Calculated properties

Q: What does LDA give for a $\mathrm{Fe_{Ir}}^{0}$ center in Co$_3$Ir$_4$Fe in I4/mmm (32-site supercell)?
A: The density of states within about 0.4 eV of the Fermi energy is 1.460 states/eV per atom, the DOS spin polarization near E$_F$ is -0.32 % and the largest atomic spin magnetic moment is 2.547 μB.

Q: What does GGA-PBEsol give for the Pt$_2$Th(100) surface in I4/mmm (slab thickness = 6.2 Å)?
A: The surface energy γ is 1.80 J m⁻².

Task: estimate the GGA-PBEsol result for the ordered Hf$_{0.5}$Ti$_{0.5}$Ge$_2$(010) surface in Amm2 (slab thickness = 3.7 Å).
Answer: surface energy γ 1.72 J m⁻²

Q: What does LDA give for Sn$_2$Ag$_2$La in I4/mmm?
A: The density of states within about 0.2 eV of the Fermi energy is 0.262 states/eV per atom.

Task: estimate the r²SCAN result for a $\mathrm{Ag_{Cu}}$ center in Al$_4$Cu$_2$Co in C2/m (site fraction 1/10).
Answer: density of states within about 0.4 eV of the Fermi energy 0.494 states/eV per atom

Q: What does GGA-PBEsol give for the Zn$_2$SrF$_6$(010) surface in C2/m (slab thickness = 8.0 Å)?
A: The ionization potential (IP) is 7.42 eV.

Q: What does HSE give for the Zn$_2$MgO$_3$(010) surface in Cc (slab thickness = 9.6 Å)?
A: The surface energy γ is 1.20 J m⁻².

In experiments on MgGeN2 (Pna21), the band gap is 4.28 eV (film, optical transmittance).
Task: estimate the HSE result for a $\mathrm{Ni_{Ge}}$ center in wurtzite-derived magnesium germanium nitride (site fraction 1/8) (remark: doubtful: the run may have ended in a false, metastable or unconverged electronic or spin state).
Answer: calculated largest gap near E$_F$ 1.228 eV, calculated E$_{LUMO}$ − E$_{HOMO}$ 1.133 eV, total magnetization of the cell 2 μB and largest atomic spin magnetic moment 1.495 μB

Q: What does r²SCAN give for Ti substituting for Hf in YHfB4 in P-3m1 (1 in 9)?
A: The a is 3.193 Å, the unit-cell edge length c is 7.369 Å, the doped-site bond distance d$_{avg}$, averaged over the 12 nearest neighbours is 2.484 Å and the volumetric strain based on volume per atom is -0.680 %.

Q: What does r²SCAN+D3(BJ) give for a neutral Se vacancy (site 3 of 10) in Ta2TiPt2Se10 in P1 (30-atom cell)?
A: The density of states within about 0.4 eV of the Fermi energy is 0.339 states/eV per atom.

Q: What does LDA give for the Co$_3$Fe$_2$(10$\bar{1}$1) surface in R$\bar{3}$m (slab thickness = 4.2 Å) (remark: not the ground state)?
A: The net magnetization is 2.07 μB per atom.

Task: estimate the LDA result for a $\mathrm{Sn_{Nb}}$ center in ordered Ta$_{0.5}$Nb$_{0.5}$C in P$\bar{6}$m2 (site fraction 1/8) (remark: doubtful).
Answer: density of states within about 0.4 eV of the Fermi energy 0.353 states/eV per atom

Q: What does HISS give for a thin (0001)-oriented layer of AlCuMg$_2$ (about 13 Å thick, orientation given in the ordered crystal's axes, with calcium in place of the outermost magnesium)?
A: The density of states within about 0.2 eV of the Fermi energy is 0.432 states/eV per atom.

Q: What does r²SCAN give for a $\mathrm{Sb_{Sn}}^{0}$ center in Sn$_2$AuPd$_3$Sb$_6$ in R$\bar{3}$ (pure-element reservoirs, 24-atom supercell)?
A: The formation energy is -0.28 eV.

Task: estimate the r²SCAN result for YLuNi2In4 in Amm2.
Answer: density of states within about 0.4 eV of the Fermi energy 0.415 states/eV per atom, Hill-averaged shear modulus G$_H$ 46.45 GPa, Hill Young's modulus E$_H$ 119.2 GPa, excess enthalpy over a mechanical mixture of Cmcm YNiIn$_2$ and Cmcm LuNiIn$_2$ 0.730 meV atom⁻¹, Poisson's ratio (Hill) 0.283 and aggregate compressional wave velocity V$_P$ 4.217 km s⁻¹

Q: What does GGA-PBEsol give for InAl3P2As2 in R3m?
A: The calculated lowest direct bandgap is 1.598 eV.